DFT results

1. pyrite-type NiSe2: optB86b-vdW volume 17 Å³ per atom [expt.: volume = 17.67 Å³/atom (diffraction)]
2. Heusler Ru2MnSi in Fm-3m, no. 225: HSE06+D3 volume 12 Å³ per atom
3. szomolnokite (FeSO4·H2O) in C2/c, no. 15: HSE06 volume 10 Å³ per atom [expt.: volume = 10.12 Å³/atom (diffraction)]
4. scheelite-type SrMoO4 in I41/a: r2SCAN+D4 volume 14 Å³ per atom [expt.: volume = 14.59 Å³/atom (diffraction)]
5. rock-salt EuTe: PBEsol, at 300 K with vibrations, on the crystal relaxed again in that volume 33 Å³ per atom [expt.: volume = 35.68 Å³/atom (diffraction)]
6. FePS3 in C2/m: vdW-DF2 volume 21 Å³ per atom [expt.: volume = 19.57 Å³/atom (diffraction)]
7. BiSeI in Pnma, no. 62: AM05 (remark: it relaxed far from the starting structure) volume 36 Å³ per atom [expt.: volume = 32.34 Å³/atom (293 K, diffraction)]
8. cubic EuF2: rVV10 volume 17 Å³ per atom [expt.: volume = 16.23 Å³/atom (diffraction)]
9. Pd3Pb in Pm-3m, no. 221: LAK volume 19 Å³ per atom [expt.: volume = 16.16 Å³/atom (diffraction)]
10. α-CeC2: r2SCAN-L volume 16 Å³ per atom [expt.: volume = 16.21 Å³/atom (diffraction)]
11. L21 Pd2ZrAl: LAK volume 17 Å³ per atom
12. Ni3(BO3)2 in Pnnm, no. 58: r2SCANh volume 9 Å³ per atom [expt.: volume = 9.07 Å³/atom (diffraction)]
13. LaCuOS in P4/nmm, no. 129: LAK volume 18 Å³ per atom [expt.: volume = 17.00 Å³/atom (diffraction)]
14. delta-TaN in Fm-3m, no. 225: BEEF-vdW volume 11 Å³ per atom [expt.: TaN (P6/mmm): volume = 11.28 Å³/atom (diffraction)]
15. ErAu in Pm-3m, no. 221: HSEsol volume 22 Å³ per atom [expt.: volume = 21.94 Å³/atom (diffraction)]
16. Be4Si2O7(OH)2 in Cmc21, no. 36: PBEsol, at 300 K with vibrations, on the crystal relaxed again in that volume 9 Å³ per atom [expt.: volume = 8.94 Å³/atom (diffraction)]